First-principles data

The Zn_In defect (site 2 of 2) in GaAlIn2O6 (R3, #146) (25% Zn-doped) was studied in DFT (PBEsol) (remark: doubtful), where its net spin magnetic moment per cell equals 0.969 μ_B. W4Ti (Fmmm, #69) was studied in PET-MAD-S 1.6 (machine-learned potential), where its bulk modulus B equals 202 GPa. The Sc_Ti defect in a sheet of SnTi3S8 (sublattice concentration 1/9) was studied in DFT (PBE), where its WF equals 6.42 eV. Within vdW-DF, the hexagonal close-packed Tc(10-10) surface (film thickness 9.4 Å) is found to have a surface energy γ of 2.49 J m⁻². Within PET-OMAD-S (machine-learned potential), Sn substituting for Mg in Sc6MgCdC2 (Fm-3m) (1 in 4) is found to have a substitution energy of -2.68 eV. A (110) thin film of GaSb (thickness ≈ 11 Å, As substituted for the outermost Sb) was studied in HSE06@PBE, where its electron affinity χ equals 4.06 eV. The neutral O_i defect in WNbTe4 (P-6m2, #187) (vs. pure elements, 24 atoms/cell) was studied in DFT (PBE) (remark: doubtful: it includes the strain energy of another functional's geometry), where its formation enthalpy equals -0.10 eV. Within DFT (PBE), InNi2Sb (Pmn21, #31) is found to have an enthalpy of formation of -0.05 eV/atom. Within SevenNet-l3i5 (machine-learned potential), the Cd2SrAs2(0001) surface (P-3m1, #164) (film thickness 22.0 Å) is found to have a surface energy γ of 0.35 J m⁻². Within PET-OMat-S (machine-learned potential), Th3Na (Pm-3m, #221) is found to have an enthalpy of formation of 0.36 eV/atom. Ru5CoLu2B4 (Cmmm, #65) was studied in DFT (r2SCAN), where its cell volume per atom equals 12.5 Å³ per atom. The Bi_Ta defect in Ta3CN2 (R32, #155) (sublattice concentration 1/12) was studied in DFT (r2SCAN), where its substitution energy equals 6.21 eV. Within rVV10, BN (P-6m2, #187) is found to have a cell volume per atom of 9.1 Å³ per atom. Experimentally, BN (F-43m) has a volume of 5.91 Å³/atom (diffraction). Within DFT (PBE), the neutral V_N defect (site 2 of 2) in Hf4CN3 (Cmmm, #65) (vs. pure elements, 32 atoms/cell) (remark: doubtful) is found to have a formation enthalpy of 3.21 eV. The (010) surface of In2AlAs2Sb (Imm2) (6.4 Å film) was studied in DFT (PBE), where its VBM depth below vacuum equals 4.54 eV. Within DFT (r2SCAN), the Al_Si defect in ZnSiN2 (R3m, #160) (ε_biaxial = -1.6%, strain plane (0001) in the ordered-cell basis, doping level 1/7) (remark: doubtful: it includes the strain energy of another functional's geometry) is found to have a substitution energy of -0.88 eV. the NaCl-type GdS(110) surface (film thickness 3.9 Å) was studied in DFT (r2SCAN) (remark: not the ground state), where its WF equals 3.15 eV. The Pb_In defect (site 1 of 2) in GaInP2 (R3m, #160) (sublattice concentration 1/8) was studied in RPBE, where its calculated largest energy gap near the Fermi level equals 0.390 eV and its calculated E_gap (HOMO-LUMO) equals 0.000 eV. Measurements on GaInP2 (phase not stated) find a band gap of 1.83 eV (p-type). The (100) surface of RuCoSi2 (P21) (9.2 Å film) was studied in DFT (PBE), where its WF equals 4.41 eV. A two-dimensional structure of MoW2S5Te (Cm, #8) (2 ML) was studied in DFT (PBE) (remark: doubtful), where its electron affinity χ equals 4.56 eV. A neutral Ca-on-Cu antisite in CaCuO2 (P4/mmm) (32-atom cell) was studied in optB88-vdW, where its density of electronic states g(E) within roughly 0.4 eV on either side of the Fermi level equals 0.152 states/eV per atom. Within DFT (PBEsol), the Nb2TaCN2(001) surface (Immm, #71) (film thickness 9.4 Å) is found to have a surface energy γ of 1.99 J m⁻². The (110) surface of tetragonal zircon BiVO4 (I41/amd) (5.2 Å film) was studied in DFT (PBE), where its VBM depth below vacuum equals 7.72 eV. Within PBE0@PBE, the (0001) surface of beta-Ge3N4 (P63/m) (6.2 Å film) is found to have an electron affinity χ of 4.28 eV. Within DFT (PBEsol), the In2BaSiGe(100) surface (I4mm, #107) (film thickness 9.2 Å) is found to have a surface energy γ of 0.56 J m⁻². SnGe2ZnO4 (Pmm2, #25) was studied in SevenNet-0 (machine-learned potential) (remark: doubtful: it includes the strain energy of another functional's geometry), where its enthalpy of formation equals -1.15 eV/atom. Within revPBE+D3, AlB3P4 (P-43m) is found to have a G_VRH of 105.0 GPa, a VRH-averaged elastic modulus E of 248.9 GPa, an alloy formation enthalpy from the F-43m parent compounds BP and AlP of 253.4 meV per atom, an isotropic Poisson ratio (VRH) of 0.185, a hardness (Vickers, empirical estimate) of 15.86 GPa and a longitudinal wave speed c_L in a polycrystal of 9.944 km/s. the Bi2MnCa(100) surface (P4/nmm, #129) (film thickness 9.0 Å) was studied in PET-OMat-S (machine-learned potential) (remark: not the ground state), where its surface energy γ equals 0.39 J m⁻². Within PBE+D3(BJ), Ge2CO2 (I-4m2, #119) (ε_biaxial = -0.5%, strain plane (001) in the ordered-cell basis) is found to have an a-axis length of 3.115 Å and a cell length c of 12.59 Å. Within DFT (PBEsol), the MnSb(10-10) surface (P63/mmc, #194) (film thickness 6.9 Å) is found to have a mean distance to the closest neighbouring atom of 2.657 Å, a film thickness t from the outermost nuclear positions of 5.859 Å and a minimum interatomic distance of 2.634 Å. ZrTiS3Se (P3m1, #156) was studied in DFT (LDA), where its calculated E_gap (HOMO-LUMO) equals 0.000 eV. Within DFT (PBE), the NbTa2CN2(010) surface (Amm2, #38) (film thickness 18.5 Å) is found to have a surface energy γ of 3.11 J m⁻².